Computed values

Task: estimate the rSCAN result for Li2ScBS4 [#82] (remark: doubtful: it includes the strain energy of another functional's geometry).
Answer: ΔHf -1.32 eV/atom

Q: What does r²SCAN+SOC give for Ag2SbTe [#187]?
A: The density of states within about 0.2 eV of the Fermi energy is 0.501 states/eV per atom.

Q: What does r2SCAN give for Hf2MnN [#63]?
A: The density is 11.52 g cm⁻³, the avg. NN distance rNN is 2.328 Å, the unit-cell parameter a is 3.148 Å, the b lattice parameter is 17.22 Å, the cell parameter along the c axis is 4.531 Å and the avg. NN distance at the Mn site (2 neighbors) is 2.640 Å.

Q: What does r2SCAN give for Nb2RuNi [#123] (using the W2RuNi cell parameters) (remark: without LO-TO splitting)?
A: The maximum zone-center phonon frequency (no LO-TO splitting) is 303 1/cm.

Q: What does PBEsol give for Ca2MgPAs [#36] (+1.6% equibiaxial strain in (010))?
A: The theoretical Eg (direct) is 1.416 eV.

Task: estimate the HSE06 result for Li2BaSnO4 [#121].
Answer: volume 14.0 Å3/atom

Q: What does HSE06 give for TiNi5Sb [#123] (using the TiPd5Sb cell parameters)?
A: The density of states within about 0.2 eV of the Fermi energy is 0.357 states/eV per atom.

Q: What does PET-MAD-S 1.6 (machine-learned potential) give for TaC [#63]?
A: The volume is 12.3 Å3/atom.
Experimentally, TaC (Fm-3m) has a volume of 11.04 Å³/atom (diffraction).